First-principles data

1. Zn4SeTe3 [P-4m2]: PBEsol0 computed smallest direct gap 2.508 eV
2. ZnGeN2 [R-3m, no. 166], biaxial ε∥ = -2.4%, (0001) plane: WC computed smallest direct gap 1.163 eV; vs measured: unstrained ZnGeN2 (Pna21): band gap = 3.4 eV (direct)
3. zinc blende BN, biaxial ε∥ = +2%, (111) plane: GLLB-SC computed smallest direct gap 10.97 eV; vs measured: BN (hexagonal layered, P63/mmc): smallest direct gap = 6.36 eV (film, 300 K, photocurrent excitation spectroscopy)
4. RuSe2 [Pa-3], at 4.5 GPa: GGA-PBEsol (remark: doubtful: the gap is so narrow that the bands may be crossed or inverted) computed smallest direct gap 0.533 eV